First-principles data

* tetragonal thallium perrhenate (#88): GGA-PBE atomic volume 19.9 Å³/atom; vs observed: TlReO4 (P21/c): volume = 18.22 Å³/atom (diffraction)
* monoclinic lithium cuprate (#12): r²SCAN formation energy per atom -1.52 eV/atom; vs observed: Li2CuO2 (Immm): formation enthalpy = -778.2 kJ/mol, or -1.613 eV/atom (powder, 298 K, oxide melt drop solution calorimetry)
* rhombohedral perovskite potassium niobate: r²SCAN G-modulus 40 GPa, elastic modulus 109 GPa
* Cs2AuAs (Cmcm): r2SCAN+rVV10 magnetic moment 0.00 μ_B/atom
* cubic Fe3Nb3C (#227): r²SCAN maximum atomic magnetic moment μ_max 2.67 μ_B, magnetisation μ0M 0.75 T, abs(P(EF)) 41 %, energy advantage of parallel spin alignment over the best alternative arrangement 161 meV per magnetic atom
* tetragonal rubidium hydrogen selenide (#129): r²SCAN volumetric mass density 3.44 g/cc, energy relative to competing phases 30 meV per atom, cohesive energy of the solid 2.67 eV/atom
* triclinic La3CI6 (#2): HSE calculated band-gap energy 1.08 eV
* zinc-blende copper(I) chloride: r²SCAN volumetric mass density 4.28 g/cc, energy relative to competing phases 53 meV per atom, cohesive energy of the solid 3.15 eV/atom; vs observed: density = 4.14 g/cm³ (nantokite, measured specific gravity), cohesive energy = 143 kcal/mol